First-principles data

monoclinic AgAuS2 (space group C2/m, monoclinic) / HSE06 / computed VBM–CBM gap 0.16 eV
orthorhombic SrZn2As2 (space group Pnma, orthorhombic) / HSE06 / computed VBM–CBM gap 1.10 eV
ScSbSe (space group P4/nmm) / r²SCAN / computed VBM–CBM gap 0.00 eV
orthorhombic BaNb2O6 (space group Pmma, orthorhombic) / r²SCAN / computed VBM–CBM gap 2.35 eV; vs lab value: BaNb2O6 (C2221): band gap = 3.84 eV (powder, diffuse reflectance)